## Mo4S6TeSe, sheet, biaxial in-plane strain ε = +3%
PBE results
theoretical direct gap Eg,dir: 1.378 eV

## HfSnO3 [R-3, #148], (0001) biaxial strain, ε∥ = +3%, ε⊥ = 0
HSE06 results
theoretical direct gap Eg,dir: 4.340 eV

## TlF [Fm-3m]
r2SCAN results
theoretical direct gap Eg,dir: 2.206 eV

## In3GaO6 [R3, #146]
MS2 results
theoretical direct gap Eg,dir: 1.656 eV

## GaAlAs2 [P-4m2], -4.5% biaxial strain in the (001) plane, other dimensions held
GW (G0W0@PBE) results
theoretical direct gap Eg,dir: 1.824 eV

## SnHfSr2O6 [C2/m, #12], (001) biaxial strain, ε∥ = +2%, ε⊥ = 0
HSE06@PBE results
theoretical direct gap Eg,dir: 5.232 eV

## GaInN2 [Cm, #8]
HSE06@PBE results
theoretical direct gap Eg,dir: 1.499 eV
expt.: In0.5Ga0.5N (alloy, wurtzite, P63mc): band gap = 1.75 eV (film, 295 K, optical absorption)

## AlInGa2O6 [R3], on the lattice of ScInGa2O6
PBE0 results
theoretical direct gap Eg,dir: 4.640 eV

## SnPtS4 [Imma], +1.5% shear strain between [100] and [010]
PBEsol results
theoretical direct gap Eg,dir: 0.973 eV

## MoWSe4 [P-6m2, #187]
PBE results
theoretical direct gap Eg,dir: 1.334 eV
expt.: MoWSe4 (alloy, P63/mmc): smallest direct gap = 1.56 eV (optical absorption at room temperature)

## NbYO4 [P-4m2, #115]
r2SCAN results
theoretical direct gap Eg,dir: 2.510 eV
expt.: NbYO4 (C2/c): optical gap = 4.4 eV (at an unstated temperature, from Tauc plots of transmittance, on a single crystal)

## CaLi4N2 [I41/amd, #141], in the unit cell of Li4SrN2
PBE+D3(BJ) results
theoretical direct gap Eg,dir: 1.317 eV